Compound	Space group	Functional	Volume [Å³/atom]	measured
Sc5ZrRh6	Cmmm	DFT (r2SCAN)	16.8	-
LaRh3B2	P6/mmm	BEEF-vdW	14.0	volume 13.63 Å³/atom (diffraction)
Cd4HgS4Se	Imm2	PET-MAD-S 1.6 (machine-learned potential)	26.2	-
TiCoNiZn	I-4m2	DFT (PBEsol)	11.9	-